DFT results

K7Sr2Te3 (P-3m1, no. 164) by r2SCAN+rVV10 -> atomic volume 57.4 Å³ per atom
BaSn2F6·H2O (P-1) by r2SCAN+rVV10 -> atomic volume 15.1 Å³ per atom
phosphorus(III) fluoride (R3m, no. 160) by HSE06+D3 -> atomic volume 18.7 Å³ per atom
CaCo5O10 (P-1, no. 2) by r2SCAN+U -> atomic volume 9.4 Å³ per atom
ErCoSi (Pnma, no. 62) by r2SCAN -> atomic volume 16.2 Å³ per atom
indium trifluoride (R-3c, no. 167) by r2SCAN+rVV10 -> atomic volume 13.9 Å³ per atom [measured: volume = 15.19 Å³/atom (diffraction)]
NdYbHf2Si8C3N11 (P1, no. 1) by r2SCAN -> atomic volume 11.3 Å³ per atom
Fr4Pd (Cmcm, no. 63) by r2SCAN+rVV10 -> atomic volume 77.0 Å³ per atom
Co2Fe3Se13 (C2/c) by r2SCAN -> atomic volume 18.2 Å³ per atom
Y4GaS3 (R-3m) by PBEsol -> atomic volume 21.4 Å³ per atom
Bi2GeO5 (Cmc21, no. 36) by r2SCAN -> atomic volume 14.7 Å³ per atom [measured: volume = 14.46 Å³/atom (diffraction)]
HgBS (P-3m1, no. 164) by r2SCAN+rVV10 -> atomic volume 17.4 Å³ per atom
Ba2MgB2N4 (I-42d, no. 122) by PBEsol -> atomic volume 16.8 Å³ per atom
Ti4PdB6 (P-6m2, no. 187) by r2SCAN -> atomic volume 9.9 Å³ per atom
rutile NbO2 (P42/mnm) by r2SCAN -> atomic volume 11.8 Å³ per atom [measured: NbO2 (I41/a): volume = 11.72 Å³/atom (diffraction)]
Cs4Mg3Cl10 (Cmce, no. 64) by r2SCAN -> atomic volume 30.2 Å³ per atom